First-principles data

We ran r2SCAN on orthorhombic W3MoSe8 (Pmm2) and found that its calculated widest gap near the Fermi level is 0.923 eV and its calculated gap between filled and empty levels is 0.923 eV.
When Al3P2As (P1) is calculated with r2SCANh, the calculated widest gap near the Fermi level is 2.267 eV and the calculated gap between filled and empty levels is 2.267 eV.
When ZnO (F-43m) is calculated with PBE0, the calculated widest gap near the Fermi level is 3.010 eV and the calculated gap between filled and empty levels is 3.010 eV. When ZnO (F-43m) is measured, the band gap is 3.27 eV (zinc blende).
We ran HSEsol on Ni substituting for Li in NaLiTaNbO6 (R3) (1 in 4) and found that its calculated widest gap near the Fermi level is 4.211 eV, its calculated gap between filled and empty levels is 0.000 eV, its net spin moment of the cell is 1 μB and its largest spin moment on one atom is 1.597 μB.
When a neutral H vacancy (next to 1 Ca, 1 H and 2 Mg) in CaMg3H8 (Immm) (24-atom cell) is calculated with mBJ, the calculated widest gap near the Fermi level is 2.491 eV and the calculated gap between filled and empty levels is 1.383 eV.
When neutral antisite S on the Se sublattice in trigonal Cd2Zn2S3Se (P3m1) (32-atom cell) is calculated with PBEsol, the calculated widest gap near the Fermi level is 0.867 eV and the calculated gap between filled and empty levels is 0.867 eV.
We ran HSE06 on a Ga atom occupying a W lattice site in a sheet of WMoS4 (25% Ga) (remark: doubtful) and found that its calculated widest gap near the Fermi level is 0.652 eV and its net spin moment of the cell is 1 μB.
When Sb substituting for Mg (next to 1 S and 3 Te) in Mg3S2Te (P3m1) (1 in 12) is calculated with PBE (remark: doubtful: the moment doesn't fit the electron count, so bands are partly filled on this k-mesh), the calculated widest gap near the Fermi level is 0.816 eV and the calculated gap between filled and empty levels is 0.000 eV.
When a neutral missing O atom (site 3 of 3) in monoclinic SnGe2O6 (C2) (36-atom cell) is calculated with HSE06@PBE, the calculated widest gap near the Fermi level is 4.006 eV and the calculated gap between filled and empty levels is 4.006 eV.
We ran PBE on Cd substituting for Zn in zinc-blende ZnS (F-43m) (1 in 16) and found that its calculated widest gap near the Fermi level is 1.919 eV and its calculated gap between filled and empty levels is 1.919 eV. When undoped ZnS (zinc blende, F-43m) is measured, the band gap is 3.7 eV.
We ran TPSS on monoclinic Hf2TiVO8 (Pm) and found that its calculated widest gap near the Fermi level is 2.352 eV and its calculated gap between filled and empty levels is 0.583 eV.
When a neutral missing S atom (next to 1 Bi and 1 Sb) in monoclinic BiSbS3 (C2) (30-atom cell) is calculated with HSE06+D3(BJ), the calculated widest gap near the Fermi level is 1.298 eV and the calculated gap between filled and empty levels is 1.298 eV.
We ran r2SCAN on N substituting for O (site 3 of 3) in Mg2Zn3O5 (Imm2) (10% N) (remark: doubtful) and found that its calculated widest gap near the Fermi level is 0.810 eV. Experiment gives Zn0.6Mg0.4O (alloy, wurtzite, P63mc) an optical gap of 4.35 eV (film, 298 K, direct-gap plot, excitonic edge, barrier layer, optical transmittance).
We ran LDA on monoclinic Mo4S4Se3Te (Pm) and found that its calculated widest gap near the Fermi level is 0.574 eV and its calculated gap between filled and empty levels is 0.574 eV.
When Sb substituting for Si (site 2 of 2) in SiGe (I212121) (1 in 16) is calculated with r2SCAN, the calculated widest gap near the Fermi level is 0.654 eV and the calculated gap between filled and empty levels is 0.000 eV. In experiments on Si0.5Ge0.5 (alloy, amorphous), the optical gap is 1.43 eV (film, hydrogenated a-Si,Ge:H, about 50 at.% Ge, magnetron sputtered, Tauc plot).
We ran HSEsol on a neutral missing Se atom in trigonal La2O2Se (P-3m1) (30-atom cell) and found that its calculated widest gap near the Fermi level is 2.357 eV and its calculated gap between filled and empty levels is 0.576 eV.
We ran HSE06@PBE on a neutral missing Te atom in orthorhombic Cd3Se2Te (Cmc2_1) (36-atom cell) and found that its calculated widest gap near the Fermi level is 1.857 eV and its calculated gap between filled and empty levels is 1.857 eV.
We ran HSE06 on a neutral missing S atom in trigonal Cd3SSeTe (P3m1) (24-atom cell) and found that its calculated widest gap near the Fermi level is 1.042 eV and its calculated gap between filled and empty levels is 1.042 eV.
We ran r2SCAN on a Mn atom occupying a Mg lattice site (site 1 of 2) in monoclinic MgZnO2 (Cm) (1 in 9) and found that its calculated widest gap near the Fermi level is 1.075 eV and its calculated gap between filled and empty levels is 1.075 eV. Experiment gives Mg0.5Zn0.5O (alloy) a band gap of 4.5 eV (film).
When I substituting for Cl in YBi2O4Cl (P4/mmm) (1 in 4) is calculated with r2SCAN+rVV10, the calculated widest gap near the Fermi level is 1.702 eV and the calculated gap between filled and empty levels is 1.702 eV. As measured, undoped YBi2O4Cl (P4/mmm) has a band gap of 2.5 eV (powder, diffuse reflectance).
We ran HSE06@PBE on a neutral O vacancy (next to 3 Al and 1 Cd) in MgCdAl4O8 (F-43m) (28-atom cell) and found that its calculated widest gap near the Fermi level is 2.901 eV and its calculated gap between filled and empty levels is 2.901 eV.
We ran optB88-vdW on a Sb atom occupying a Se lattice site (next to 3 Mo) in trigonal WMoSe2Te2 (P3m1) (1 in 8) and found that its calculated widest gap near the Fermi level is 0.555 eV and its calculated gap between filled and empty levels is 0.000 eV.
When rhombohedral InGaAl2O6 (R3) is calculated with LDA, the calculated widest gap near the Fermi level is 3.038 eV and the calculated gap between filled and empty levels is 3.038 eV.
When cubic Na2Zn3Te4 (P-43m) is calculated with HSE06, the calculated widest gap near the Fermi level is 2.089 eV and the calculated gap between filled and empty levels is 2.089 eV.
We ran rVV10 on WMo3S8 (P-6m2) and found that its calculated widest gap near the Fermi level is 0.824 eV and its calculated gap between filled and empty levels is 0.824 eV.
We ran PBE on orthorhombic BaO2 (Pnma) and found that its calculated widest gap near the Fermi level is 3.415 eV and its calculated gap between filled and empty levels is 3.415 eV.
We ran PBEsol on monoclinic Al4BAs5 (Cm) and found that its calculated widest gap near the Fermi level is 0.398 eV and its calculated gap between filled and empty levels is 0.398 eV.
We ran HSE06 on trigonal Li2SnN2 (P-3m1) and found that its calculated widest gap near the Fermi level is 3.189 eV and its calculated gap between filled and empty levels is 3.189 eV.
We ran PBE on a neutral Li interstitial defect in CuAu-ordered InAlAs2 (32-atom cell) and found that its calculated widest gap near the Fermi level is 0.523 eV and its calculated gap between filled and empty levels is 0.000 eV.
When marcasite-type RuP2 (Pnnm) is calculated with PBEsol0, the calculated widest gap near the Fermi level is 1.787 eV and the calculated gap between filled and empty levels is 1.787 eV. In the lab, it shows an optical gap of 1.0 eV (ceramic, 298 K, approximate, sintered, diffuse reflectance).
When monoclinic PbSi5C6 (Pm) is calculated with HSE06@PBE, the calculated widest gap near the Fermi level is 1.491 eV and the calculated gap between filled and empty levels is 1.491 eV.
We ran HSE06@PBE on an Al atom occupying an In lattice site in trigonal InGa3Se3S (P3m1) (1 in 4) and found that its calculated widest gap near the Fermi level is 1.490 eV and its calculated gap between filled and empty levels is 1.490 eV.